Simulation summary

We ran PBE+U on Sc₃MnO₆ in Cmc2₁ and found that its lattice parameter a is 8.444 Å, its lattice parameter b is 10.35 Å and its c is 5.198 Å.

When LaLuAl2O6 in P4/mmm (at 4.5 GPa) is calculated with GGA-PBE, the lattice parameter a is 3.715 Å, the c is 7.422 Å, the mass density is 7.521 g/cc, the nearest-neighbor distance averaged over all atoms is 1.996 Å, the smallest first-neighbour distance of lutetium is 2.575 Å and the d_max from Lu to its first coordination shell is 2.627 Å.

When CdZn₅S₅Se in P3m1 (+2% biaxial strain in the (11-20) plane) is calculated with GGA-PBE, the lattice parameter a is 3.974 Å, the c is 19.78 Å, the mass density is 4.241 g/cc, the nearest-neighbor distance averaged over all atoms is 2.403 Å, the smallest first-neighbour distance of selenium is 2.457 Å and the d_max from Se to its first coordination shell is 2.508 Å.

We ran GGA-PBEsol on MnZnSe₂ in C2/m (+2% biaxial strain in the (001) plane) and found that its lattice parameter a is 6.690 Å, its lattice parameter b is 3.838 Å, its c is 5.919 Å, its mass density is 6.081 g/cc, its nearest-neighbor distance averaged over all atoms is 2.666 Å and its smallest first-neighbour distance of zinc is 2.665 Å. When unstrained Zn0.5Mn0.5Se (alloy, wurtzite, P63mc) is measured, the density is 4.7869 g/cm³ (X-ray density, X-ray diffraction).

We ran r²SCAN on InGaAlP₃ in Cm (+1.6% biaxial strain in the (100) plane) and found that its lattice parameter a is 13.08 Å, its lattice parameter b is 4.020 Å, its c is 5.702 Å, its mass density is 3.745 g/cc, its nearest-neighbor distance averaged over all atoms is 2.401 Å and its smallest first-neighbour distance of phosphorus is 2.368 Å.

We ran GGA-PBEsol on Nb₅V₂C₃N₄ in Imm2 and found that its lattice parameter a is 3.070 Å, its lattice parameter b is 4.328 Å, its c is 21.46 Å, its mass density is 7.671 g/cc, its nearest-neighbor distance averaged over all atoms is 2.124 Å and its smallest first-neighbour distance of carbon is 2.113 Å.

We ran GGA-PBEsol on pyrargyrite silver thioantimonite in R3c and found that its lattice parameter a is 10.64 Å, its c is 9.116 Å, its mass density is 6.038 g/cc, its nearest-neighbor distance averaged over all atoms is 2.418 Å, its smallest first-neighbour distance of antimony is 2.503 Å and its d_max from Sb to its first coordination shell is 2.503 Å. In the lab, Ag3SbS3 (R3c) shows a = 11.052, c = 8.718 Å (299 K, powder XRD) and a density of 5.8 g/cm³ (pyrargyrite, specific gravity, rounded).

When cubic ZrO2 in Fm-3m (at 12 GPa) is calculated with GGA-PBEsol, the lattice parameter a is 4.982 Å, the mass density is 6.620 g/cc, the nearest-neighbor distance averaged over all atoms is 2.157 Å, the smallest first-neighbour distance of zirconium is 2.157 Å, the d_max from Zr to its first coordination shell is 2.157 Å and the relative volume change is -4.212 %. As measured, ZrO2 (cubic, Fm-3m) at ambient pressure has a = 5.065 Å and a density of 5.89 g/cm³ (single crystal, synthetic gem cubic zirconia).